DFT results

## monoclinic Bi2RuFeO6 (#12), at a pressure of 4.5 GPa
LAK results
magnetic moment: 0.60 μB/atom

## orthorhombic LiC (#71)
PBEsol+D3(BJ) results
computed minimum direct band gap: 2.963 eV

## B2 FeRh (#221)
SCAN results
magnetic moment: 2.20 μB/atom
lab value: saturation moment per atom = 1.85 μB (CsCl-type, polycrystal, 52.0 at.% Rh; high-temperature ferromagnetic phase, extrapolated to 0 K, magnetization)

## monoclinic Y2Bi2Se3Te3 (#8), (100) biaxial strain, ε = -3%
r²SCAN+D3(BJ) results
remark: doubtful
electron effective mass: 0.66 m₀

## monoclinic Li2TaNbO6 (#5), uniaxially strained by +1.5% along [010]
HSE06@PBE results
computed band gap Eg: 5.75 eV

## tetragonal Cs2TaNbO6 (#123)
MACE-MPA-0 (machine-learned potential) results
C44: 105.4 GPa
ν_VRH: 0.237
isotropic aggregate VP: 6.489 km s⁻¹
transverse acoustic velocity vT in polycrystalline form: 3.810 km s⁻¹
Debye temperature from elastic constants: 516.4 K

## orthorhombic GeZr2TiO8 (#21)
PBEsol results
V/N: 12.6 A^3/atom

## trigonal Pt6GeSi2 (#157), at a pressure of 4 GPa
PBE results
computed band gap Eg: 0.00 eV

## Ni3Al4 (Cm)
MACE-MPA-0 (machine-learned potential) results
V/N: 13.1 A^3/atom

## cubic PbF2 (#225)
PBE results
V/N: 18.0 A^3/atom
lab value: volume = 17.46 Å³/atom (diffraction)

## rhombohedral ordered Mg0.5Hg0.5S (#160)
PBEsol results
orientationally averaged effective hole mass (harmonic average): 0.265 m₀
modulus of rigidity (Hill average): 16.52 GPa
VRH-averaged elastic modulus E: 45.30 GPa
C11: 88.96 GPa
C12: 49.70 GPa

## trigonal Hf2ZrNbS8 (#164), (0001) biaxial strain, ε = -2%
PBE+D3(BJ) results
cell length a: 3.470 Å
c-axis lattice parameter: 23.07 Å
D_calc: 5.506 g/cc
average nearest-neighbor distance: 2.509 Å
shortest bond length from Zr to its first coordination sphere: 2.525 Å
maximum first-shell Zr–neighbour separation r_max: 2.525 Å

## B2PN, freestanding sheet, under an in-plane biaxial strain of +3%
r2SCAN results
wavenumber of the lowest-lying optical phonon at the Brillouin zone centre (negative if imaginary): 159.8 cm-1

## rhombohedral PdAg4Cd2In (#166)
BLYP results
near-Fermi-level density of states (DOS, window half-width ≈ 0.2 eV): 0.307 states/eV per atom

## CdZn4S5 (P3m1), -1% biaxial strain in the (0001) plane
r2SCAN results
orientationally averaged effective hole mass (harmonic average): 0.668 m₀
E(ε) − E(0): 2.052 meV per atom
average of the two in-plane principal stresses (tension taken as positive): -1.457 GPa

## hexagonal CuNi3In2 (#187)
MACE-MPA-0 (machine-learned potential) results
C44: 33.90 GPa

## hexagonal ZrN (#194), biaxially strained by -1.5% in the (0001) plane, cell otherwise fixed
PBE results
average nearest-neighbor distance: 2.277 Å
shortest bond length from N to its first coordination sphere: 2.277 Å
maximum first-shell N–neighbour separation r_max: 2.277 Å

## rhombohedral ScZrC2 (#166)
SevenNet-0 (machine-learned potential) results
ΔHf: -0.64 eV per atom

## hexagonal MoWRu4Co2 (#187)
PET-OMat-S (machine-learned potential) results
V/N: 13.7 A^3/atom

## hexagonal TiMoS4 (#187), (0001) biaxial strain, ε = -3%
r²SCAN+D3(BJ) results
V/N: 17.5 A^3/atom

## trigonal Ni2In3 (#164)
PBE results
near-Fermi-level density of states (DOS, window half-width ≈ 0.2 eV): 0.335 states/eV per atom

## Cd2SnZnO4 (Pmm2)
HSE06@PBE results
computed band gap Eg: 1.38 eV

## Sc3B5N8 (P3m1)
PBE+D3(BJ) results
V/N: 10.0 A^3/atom

## CaSrO4 (C2/m)
PBEsol results
ΔHf: -1.99 eV per atom

## monoclinic HfZr2WC4 (#8), uniaxially strained by +1% along [001]
rev-vdW-DF2 results
near-Fermi-level density of states (DOS, window half-width ≈ 0.2 eV): 0.299 states/eV per atom

## Ir
PBE results
B0: 349 GPa
lab value: bulk modulus = 365.79 GPa (298 K)

## hexagonal TiSiC2 (#186), (0001) biaxial strain, ε = +3%
PBEsol results
electron effective mass: 0.42 m₀

## Eu5Ge2Bi2 (Cmce)
PBE+U results
maximum spin magnetic moment on a single atom: 6.780 Bohr magnetons

## tetragonal YCd4SbO4 (#123)
PBE results
modulus of rigidity (Hill average): 27.42 GPa
VRH-averaged elastic modulus E: 73.38 GPa
C11: 114.9 GPa
C12: 79.05 GPa
C13: 47.85 GPa
C33: 106.7 GPa

## MgZnAs2O7 (C2/m), C2 order with 67% unlike pairs
SevenNet-0+D3(BJ) (machine-learned potential) results
remark: doubtful: the cells may differ in a second way, such as a distortion that only some of them made, so their differences needn't come from the stated change
V/N: 12.0 A^3/atom

## rhombohedral Hg2PBr (#160), (0001) biaxial strain, ε = -1.5%
PBE+D4 results
near-Fermi-level density of states (DOS, window half-width ≈ 0.2 eV): 0.140 states/eV per atom

## cubic ScAg2Mg (#225), (110) biaxial strain, ε = -2.4%
PET-OMAD-S (machine-learned potential) results
V/N: 17.8 A^3/atom